Calculated properties

| Compound | Space group | Theory | Result | measured |
|---|---|---|---|---|
| lead selenide (PbSe) | I4_1/a | DFT (PBE) | density 7.47 g/cm3; E_compound − E_competing phases 108 meV/atom; E_coh per atom 3.24 eV atom⁻¹ | PbSe (Fm-3m): cohesive energy 2.71 eV per atom (heats of formation); PbSe (rock salt, Fm-3m): density 8.26 g/cm³ |
| Ti3Sb | P6_3/mmc | DFT (PBE) | density 6.19 g/cm3; E_compound − E_competing phases 33 meV/atom; E_coh per atom 4.98 eV atom⁻¹; density of states at the Fermi energy 1.54 per eV per atom | - |
| YCo3Ni2 | P6/mmm | DFT (PBE) | largest site-resolved magnetic moment 1.57 Bohr magnetons; Js 0.70 T; magnitude of the spin polarization at the Fermi level 73 %; E(lowest non-FM order) − E(FM) 38 meV per magnetic atom | - |
| LaOI | P4/nmm | HSE06 hybrid DFT | calculated minimum direct band gap 4.70 eV | band gap 4.82 eV (powder, diffuse reflectance) |